{"compound": "BiAgLi2", "space_group": "Fm-3m, No. 225", "method": "LDA", "density of states within about 0.2 eV of the Fermi level [states/eV per atom]": 0.301, "mean Fermi velocity [10⁵ m/s]": 7.607}
{"compound": "SnFe3", "space_group": "P63/mmc, No. 194", "system": "collinear AFM, moments changing sign from one (0001) plane to the next", "method": "r2SCAN", "magnetic moment [μB/atom]": 0.00, "lab value": "SnFe3 (P63/mmc): net moment = 1.7 μB/atom (at 2 K, by SQUID magnetometry, on a single crystal)"}
{"compound": "GaAl2In3Se6", "system": "two-dimensional (2D) nanosheet, +2.25% uniaxial strain along the shortest lattice vector", "method": "PBE", "theoretical smallest direct gap [eV]": 1.542}
{"compound": "cubic potassium trifluoromanganate", "method": "PBEsol", "remark": "not the ground state", "density [g/cm³]": 3.388, "mean distance to the nearest neighbour [Å]": 2.273, "lattice constant a [Å]": 4.199, "mean distance from the Mn site to its 6 nearest neighbours [Å]": 2.099, "lab value": "density = 3.409 g/cm³ (perovskite, single crystal, 298 K, X-ray density), a = 4.19 Å"}
{"compound": "Na6AsBi", "space_group": "P-6m2, No. 187", "method": "PBE+D3(BJ)", "bulk modulus [GPa]": 22}
{"compound": "Ni3Co3In2C2", "space_group": "P-4m2, No. 115", "method": "PBEsol", "theoretical band gap [eV]": 0.00}
{"compound": "GaFe2Sb", "space_group": "P21, No. 4", "system": "under biaxial strain of -2.4% in the (001) plane, other dimensions fixed", "method": "PBE", "magnetic moment [μB/atom]": 0.57}
{"compound": "NbBiLi2O6", "space_group": "R3, No. 146", "method": "revTPSS", "electron effective mass [m_e]": 0.69}
{"compound": "cubic Ti3Sb", "method": "SevenNet-l3i5 (machine-learned potential)", "formation energy [eV/atom]": -0.46}
{"compound": "TaRuBa2O6", "space_group": "P4/mmm, No. 123", "method": "PBEsol", "density of states within about 0.2 eV of the Fermi level [states/eV per atom]": 0.317, "spin polarisation near the Fermi level [%]": -21.22, "largest spin moment on one atom [μB]": 0.696}
{"compound": "NbSSe", "space_group": "P63mc, No. 186", "system": "pressurized to 1 GPa", "method": "rev-vdW-DF2", "density of states within about 0.2 eV of the Fermi level [states/eV per atom]": 0.954}
{"compound": "Ge2Sc2Te5", "space_group": "P-3m1, No. 164", "method": "r2SCAN", "theoretical smallest direct gap [eV]": 0.739}
{"compound": "Pt2CsSe3", "space_group": "R-3m, No. 166", "method": "r2SCAN", "hole mass (harmonic mean over directions) [m_e]": 1.294}
{"compound": "Ag2Pt3Ru5", "space_group": "Cmmm, No. 65", "system": "uniaxial [100] strain of -1.5%", "method": "PBE", "density of states within about 0.2 eV of the Fermi level [states/eV per atom]": 1.465, "spin polarisation near the Fermi level [%]": 0.44, "largest spin moment on one atom [μB]": 0.339, "energy relative to the unstrained cell [meV/atom]": 2.367, "uniaxial stress, positive in tension [GPa]": -3.271}
{"compound": "gray tin (elemental tin)", "method": "PBE", "Poisson's ratio (Hill average)": 0.261, "Vickers hardness (empirical estimate) [GPa]": 3.070, "longitudinal speed of sound in a polycrystal [km/s]": 3.429, "transverse speed of sound in a polycrystal [km/s]": 1.950, "elastic Debye temperature [K]": 193.9, "lab value": "Debye temperature = 210 K (gray); Sn (I41/amd): Poisson's ratio = 0.36, Vickers hardness = 7.2 kgf/mm² (polycrystal, 99.8% Sn, cast), transverse speed of sound = 1594 m/s, or 1.594 km/s (293 K); Sn (phase not stated): longitudinal speed of sound = 3.32 km/s (plate (bulk) velocity)"}
{"compound": "YMn2O4", "space_group": "C2/c", "system": "+2% biaxial strain in the (001) plane", "method": "PW91", "remark": "not the ground state", "magnetic moment [μB/atom]": 1.29}